Calculated properties

Crystal, Symmetry, Case, Theory, Mean atomic volume [A^3/atom], measured
Au8Zn2Al, C2/m, -, PET-OMat-S (machine-learned potential), 17.2, -
SiO2, "Imma, no. 74", -, GGA-PBEsol, 11.3, SiO2 (P3221): volume = 13.03 Å³/atom (diffraction)
PdNi, "Cmcm, no. 63", spins alternating (100) planes, GGA-PBEsol, 12.7, -
alpha-CF4, -, at 4 GPa, rVV10, 10.3, CF4 (C2/c) at ambient pressure: volume = 13.32 Å³/atom (diffraction)
Li3Nb2S11, C2/c, -, PET-OMAD-S (machine-learned potential), 22.6, -
CuO2, "R-3m, no. 166", -, r²SCAN+D3(BJ), 9.7, CuO2 (Fmmm): volume = 18.93 Å³/atom (diffraction)
D024 TiNi3, -, -, BEEF-vdW, 11.9, volume = 11.67 Å³/atom (diffraction)
CuH, "P6_3mc, no. 186", -, GGA-PBEsol, 7.8, volume = 8.36 Å³/atom (diffraction)
NpMn2Si2, "P4/mmm, no. 123", -, PET-OMat-S (machine-learned potential), 15.1, -
SnSbSe2, "P2_1/m, no. 11", -1.5% biaxial strain in the (001) plane, r²SCAN, 28.5, -
Y2NiPdAs2, "Pmc2_1, no. 26", +1.6% uniaxial strain along [010], r²SCAN, 19.2, -
MgLa2NbO6, "R-3, no. 148", -, r²SCAN, 12.7, -